We ran EAM (force field) on tetragonal Al2Mo (space group P4/mmm, tetragonal) and found that its volume per atom is 22 Å3/atom.

We ran GGA-PBEsol on MgSe (space group Cmc21) and found that its volume per atom is 26 Å3/atom.

When wurtzite AlN (space group P63mc, hexagonal) (at p = 1.5 GPa) is calculated with MEAM (force field), the volume per atom is 10 Å3/atom. When AlN (P63mc) at ambient pressure is measured, the volume is 10.43 Å³/atom (diffraction).

When zinc-blende AlAs (space group F-43m) (+0.5% uniaxial strain along [111]) is calculated with GGA-PBEsol, the volume per atom is 23 Å3/atom. In experiments on unstrained AlAs (F-43m), the volume is 22.67 Å³/atom (diffraction).

We ran SevenNet-l3i5 (machine-learned potential) on tetragonal Pt2Si (space group I4/mmm, tetragonal) (at p = 6 GPa) (remark: doubtful: this method may have relaxed the cell to another structure than the given one) and found that its volume per atom is 15 Å3/atom. When Pt2Si (I4/mmm) at ambient pressure is measured, the volume is 15.49 Å³/atom (diffraction).

When KF (space group Fm-3m) is calculated with GGA-PBE, the volume per atom is 20 Å3/atom. Measurements on KF (Fm-3m) find a volume of 19.11 Å³/atom (diffraction).

We ran GGA-PBEsol on zinc-blende SeZn ((001) in-plane biaxial strain of +2.4%) and found that its volume per atom is 23 Å3/atom. When unstrained SeZn (F-43m) is measured, the volume is 22.55 Å³/atom (diffraction).

When antifluorite K2Se is calculated with PET-OMAD-S+D3(BJ) (machine-learned potential), the volume per atom is 35 Å3/atom. Measurements on K2Se (Fm-3m) find a volume of 37.69 Å³/atom (diffraction).

When hexagonal NTa (space group P63/mmc, hexagonal) is calculated with MACE-MPA-0 (machine-learned potential), the volume per atom is 11 Å3/atom. Measurements on NTa (P63/mmc) find a volume of 9.89 Å³/atom (diffraction).

When La4P3Te (space group Pm-3m) is calculated with GGA-PBEsol, the volume per atom is 28 Å3/atom.

We ran PW91 on rock-salt BaSe (at p = 1 GPa) and found that its volume per atom is 36 Å3/atom. When BaSe (Fm-3m) at ambient pressure is measured, the volume is 35.94 Å³/atom (diffraction).

When D022-Ga3Ti (space group I4/mmm, tetragonal) ((001) in-plane biaxial strain of -0.5%) is calculated with SevenNet-l3i5 (machine-learned potential), the volume per atom is 16 Å3/atom. Experiment gives unstrained Ga3Ti (I4/mmm) a volume of 15.75 Å³/atom (diffraction).